MgHfNiZn (space group F-43m) by PBEsol → density of states N(E) averaged over approximately E_F ± 0.2 eV 0.541 states/eV per atom, ⟨v_F⟩ 3.975 10⁵ m/s, G_H 54.00 GPa, E_VRH 140.4 GPa, second-order elastic constant C11 160.5 GPa, second-order elastic constant C12 94.98 GPa
Si (silicon) (space group P2_1/m), (0 1 0) surface plane, H-terminated 9.6 Å slab by N12-SX → electron affinity (EA) 2.88 eV
TaSe2 (tantalum diselenide) (space group Cmce), 2D sheet, 2-layer stack by HSE06+D3(BJ) → work function 5.59 eV; vs experiment: TaSe2 (P63/mmc): work function = 5.5 eV (film, 4 layers, in-situ ultraviolet photoemission)
calcium nickel silver carbide (Ca2NiAgC) (space group P4/mmm), lithium dopant on a nickel site (Li_Ni), doped with 12.5% lithium by PBEsol → density of states N(E) averaged over approximately E_F ± 0.4 eV 0.386 states/eV per atom
Ti-Rh compound TiRh8 (space group I4/mmm), (1 1 0) surface plane, slab thickness = 5.7 Å by r²SCAN → surface energy 2.40 J m-2
Ta-Ru-Co-Ga compound TaRuCoGa (space group F-43m) by r²SCAN → bulk modulus 229 GPa
ordered Hf1.5Ti2.5Ru (space group P1) by PET-MAD-S 1.6 (machine-learned potential) → cell volume per atom 17.6 Å³/atom
strontium rhodium antimonide (Sr2Rh3Sb4) (space group Fmmm), (1 1 0) surface plane, slab thickness = 10.3 Å by HSE06 → density of states N(E) averaged over approximately E_F ± 0.2 eV 0.309 states/eV per atom
WN2 (space group P6422), (10-11) surface, 15.8 Å film by r²SCAN → electron affinity (EA) 4.95 eV
Ti-W-Cu compound TiW5Cu2 (space group P-4m2) by EAM (force field) → cell volume per atom 15.8 Å³/atom
tantalum gallium boride (Ta5GaB2) (space group Fmmm), carbon dopant on a boron site (C_B), 1 of 8 replaced by optB86b-vdW (remark: doubtful: it includes the strain energy of another functional's geometry) → substitution energy E_sub 0.73 eV
Sc-Fe-Ag compound Sc2FeAg (space group P4/mmm), (1 1 0) surface plane, slab thickness = 8.8 Å by WC (remark: doubtful) → work function 3.32 eV
lead cadmium telluride (PbCd4Te5) (space group Imm2), (1 0 0) surface plane, slab thickness = 9.2 Å by r²SCAN → ionization potential (IP) 5.20 eV
Fe-Pt-Zn compound FePt5Zn4 (space group P4/mmm) by r²SCAN → formation energy from the elements -0.57 eV per atom
alpha-P3N5 (space group C2/c), Se substituting for N (site 3 of 3), 1 in 30 by PBEsol → total spin magnetic moment of the cell 1 μ_B, largest local magnetic moment (spin contribution) 0.088 μ_B
ScSbTe3 (space group Pnma), (010) surface, 4.2 Å film by PBEsol → surface energy 0.34 J m-2